Computed values

1. Mo<sub>2</sub>RuSe<sub>4</sub> [No. 2]: r2SCAN+rVV10 energy of formation -0.66 eV/atom
2. ZnCd<sub>2</sub>Hg<sub>2</sub>Te<sub>5</sub> [No. 119]: r2SCAN+rVV10 energy of formation -0.37 eV/atom
3. Bi<sub>2</sub>In<sub>2</sub>La<sub>5</sub> [No. 64]: DFT (r2SCAN) energy of formation -0.90 eV/atom
4. InGaN2 [Pna21]: r2SCAN+rVV10 energy of formation -0.42 eV/atom
5. SrZn2Te3 [Cc]: r2SCAN+rVV10 energy of formation -0.89 eV/atom
6. AlMgSi [No. 62]: DFT (r2SCAN) energy of formation -0.03 eV/atom
7. Cu24NbP7Se16S16 [Cm]: r2SCANh energy of formation -0.35 eV/atom
8. Li2W2O7 [P-1]: hybrid DFT (HSE06) energy of formation -2.22 eV/atom
9. NdNiAl4 [Cmcm]: DFT (r2SCAN) energy of formation -0.57 eV/atom
10. Sn<sub>4</sub>In<sub>8</sub>Cd<sub>3</sub>CoAs<sub>16</sub> [No. 119]: r2SCAN+rVV10 energy of formation -0.24 eV/atom
11. CaBi2O4 [C2/m]: DFT (r2SCAN) energy of formation -1.85 eV/atom
12. Co<sub>4</sub>FeTh [No. 187]: DFT (r2SCAN) energy of formation -0.05 eV/atom
13. Ba<sub>2</sub>SrP<sub>2</sub>O<sub>8</sub> [No. 166]: DFT (r2SCAN) energy of formation -3.15 eV/atom
14. Ta<sub>2</sub>Cu<sub>3</sub>Tl<sub>3</sub>S<sub>8</sub> [No. 5]: DFT (r2SCAN) energy of formation -0.79 eV/atom
15. cubic samarium dihydride: DFT (r2SCAN) energy of formation -0.77 eV/atom; vs measured: formation enthalpy = -223.8 kJ/mol
16. Ba<sub>8</sub>Br<sub>15</sub> [No. 6]: r2SCAN+rVV10 energy of formation -2.49 eV/atom
17. Ag<sub>8</sub>IrGe<sub>8</sub>Si<sub>7</sub>P<sub>24</sub> [No. 8]: DFT (r2SCAN) energy of formation -0.08 eV/atom
18. BaCs<sub>2</sub>Cl<sub>4</sub> [No. 122]: r2SCAN+rVV10 energy of formation -2.60 eV/atom
19. Zn7Fe4Sn(PO4)8 [P1]: r2SCAN+U energy of formation -2.15 eV/atom
20. ZnBa<sub>4</sub> [No. 139]: DFT (r2SCAN) energy of formation -0.08 eV/atom
21. Ag<sub>3</sub>PdLi [No. 107]: r2SCAN+rVV10 energy of formation -0.12 eV/atom
22. BaPb7Ti12O32 [Cm]: HSE06+D3 energy of formation -2.63 eV/atom
23. Fe<sub>8</sub>Mn<sub>7</sub>La<sub>8</sub>Ca<sub>8</sub>SiO<sub>48</sub> [No. 1]: r2SCAN+U energy of formation -2.75 eV/atom
24. Si<sub>24</sub>PoSe<sub>47</sub> [No. 1]: rev-vdW-DF2 energy of formation -0.36 eV/atom